Computed values

crystal & space group & system & functional & remark & top zone-centre optical mode [cm-1] & measured \\
\hline
SrTiO₃ & Amm2 & - & PBEsol & without LO-TO splitting & 544 & SrTiO3 (cubic perovskite, Pm-3m): highest zone-centre phonon = 546 cm⁻¹ (earlier experimental reports) \\
rock-salt LaAs & Fm3̄m & - & r2SCAN & without LO-TO splitting & 122 & - \\
Sn₂GeSiO₈ & C2/m & - & rigid-ion Morse (force field) & without LO-TO splitting & 929 & - \\
ordered Ga₀.₅Al₀.₅P & P3m1 & - & PBEsol & without LO-TO splitting & 436 & - \\
rock-salt ZrN & Fm-3m & +1.5% biaxial strain in the (001) plane & RPBE & without LO-TO splitting & 474 & - \\
InGa₂P₂As & P3m1 & at 6 GPa & GFN1-xTB (tight binding) & without LO-TO splitting & 380 & - \\
FeNiP & Pm & - & PET-OMat-S (machine-learned potential) & without LO-TO splitting & 442 & - \\
ordered Cd₀.₈Zn₀.₂S & Imm2 & - & Stillinger-Weber (force field) & without LO-TO splitting & 432 & - \\
beta-Sn & I41/amd & - & PET-MAD-S 1.6 (machine-learned potential) & without LO-TO splitting & 116 & highest zone-centre phonon = 132.5 cm⁻¹ (β-Sn, Γ5 mode, neutron scattering) \\
thortveitite-type In2Ge2O7 & C2/m & - & r2SCAN+rVV10 & without LO-TO splitting & 1025 & - \\
beta′-NbRu & - & at 12 GPa & PBE & without LO-TO splitting & 168 & - \\
CoAs6Te2 & P-62m & - & PET-OMat-S (machine-learned potential) & without LO-TO splitting & 176 & - \\
ordered Hf₀.₅Ti₀.₅Si₂ & F222 & - & PET-OMat-S (machine-learned potential) & without LO-TO splitting & 384 & - \\
Hf₂ZrS₆ & P3̄m1 & +1.5% uniaxial strain along [1-100], other dimensions held & PBE+D3(BJ) & without LO-TO splitting & 341 & - \\
VP & Fm-3m & - & PET-MAD-S 1.6 (machine-learned potential) & without LO-TO splitting & 308 & - \\
HfVSi2 & Cmmm & - & PET-OMat-S (machine-learned potential) & without LO-TO splitting & 373 & - \\
ordered InSe₀.₅S₀.₅ & P6̄m2 & - & PBE+D3(BJ) & without LO-TO splitting & 273 & - \\
zinc-blende CdTe & F-43m & -0.75% biaxial strain in the (001) plane & LDA & without LO-TO splitting & 154 & unstrained CdTe (F-43m): highest zone-centre phonon = 141 cm⁻¹ (Raman scattering) \\
GeSi₂ & C2/m & +3.6% uniaxial strain along [100] & PBEsol & without LO-TO splitting & 476 & - \\
Ga₅AlN₆ & R3 & - & PET-OMat-S (machine-learned potential) & without LO-TO splitting & 671 & - \\
ordered W₀.₅Mo₀.₅Se₂ & P6̄m2 & +1.5% biaxial strain in the (0001) plane & PBE+D3(BJ) & without LO-TO splitting & 344 & - \\
Sn₂ScTaO₆ & Amm2 & - & MACE-MPA-0 (machine-learned potential) & without LO-TO splitting & 667 & - \\
ordered Mg₀.₂₅Zn₀.₇₅O & P3m1 & - & rigid-ion Morse (force field) & without LO-TO splitting & 678 & - \\
PbWSe₄ & I4₁/a & - & PBEsol & without LO-TO splitting & 296 & - \\